Benchmark for AuSbTe (C2/c)

### Highest zone-center phonon (calculated without LO-TO splitting)
| source | value | notes |
|---|---|---|
| PET-OMat-S (machine-learned potential) | 150.5 cm⁻¹ | calculated |
| DFT (PBEsol) | 161.9 cm⁻¹ | calculated |
| r2SCAN meta-GGA | 166.4 cm⁻¹ | calculated |
| r2SCAN+rVV10 | 167 cm⁻¹ | calculated |
| expt. | 159 cm⁻¹ | micro-Raman |